DFT results

PET-OMAD-S (machine-learned potential) run on WO₃ (tungstic oxide) [P4̄2₁m], -1.5% isotropic strain within the (001) plane finished: average volume per atom = 13.8 A^3/atom; vs expt.: unstrained WO3 (P21/c): volume 13.24 Å³/atom (diffraction)